First-principles data

Crystal; Space group; Case; measured; Functional; Result
tetragonal Fe6NiRh; No. 139; -; -; DFT (r2SCAN); "largest atomic moment 3.08 μB; magnetisation 2.28 T; size of the spin polarisation at Fermi level 44 %; lead of parallel spins over the best other order 144 meV per magnetic atom"
triclinic CaCr2Cl6; No. 2; -; -; r²SCAN+rVV10; volume 24.2 Å³ per atom
trigonal MnTe; No. 164; -; MnTe (NiAs type, P63/mmc): ordered moment = 5 μB (for Mn); r²SCAN+rVV10; "largest atomic moment 4.26 μB; magnetisation 0.00 T; lead of parallel spins over the best other order -244 meV per magnetic atom"
cubic LaCoSi; No. 198; -; -; DFT-PBE; theoretical band gap 0.00 eV
AcCoO3; C2/c; -; -; r²SCAN+U; energy of formation -2.54 eV per atom
rhombohedral Ba5I2O12; No. 166; spin-paired calculation; Ba5I2O12 (phase not stated): formation enthalpy = -2.156 eV/atom (298 K); DFT-PBE; energy of formation -1.80 eV per atom
cubic CrFeAs; No. 216; -; -; DFT (r2SCAN); net moment 0.34 μB per atom
antifluorite K2ReCl6; Fm-3m; -; formation enthalpy = -1.535 eV/atom (solution thermochemistry); DFT-PBE; energy of formation -1.33 eV per atom
monoclinic LiAuF4; No. 15; -; -; DD-r²SCANH with spin-orbit coupling; theoretical band gap 6.76 eV
Cu2ZnTcO6; P-1; -; -; DFT (r2SCAN); "density 6.03 g/cm³; energy above competing phases 77 meV/atom; cohesive energy 4.43 eV/atom; states at Fermi level 0.12 per eV per atom"
triclinic Sb2(HPO3)3; No. 2; -; -; hybrid DFT (HSE06); theoretical least direct gap 5.22 eV
Cr2O3; R-3c; -; density = 5.21 g/cm³ (eskolaite, 298 K), cohesive energy = 2680.4 kJ/mol, or 5.5561 eV per atom (298.15 K, atomisation enthalpy at 298 K); DFT (r2SCAN); "density 5.24 g/cm³; energy above competing phases -129 meV/atom; cohesive energy 5.53 eV/atom"
CdNi4O8; R-3m; -; -; r²SCAN+U; density 5.20 g/cm³
A15 Nb3Os; -; -; -; DFT-PBE; energy of formation -0.27 eV per atom
monoclinic Eu2(SO4)F2; No. 15; -; -; r²SCAN+rVV10; "density 5.97 g/cm³; cohesive energy 5.33 eV/atom"
tetragonal LiCuHgBr4; No. 82; -; -; DFT (r2SCAN); energy of formation -0.82 eV per atom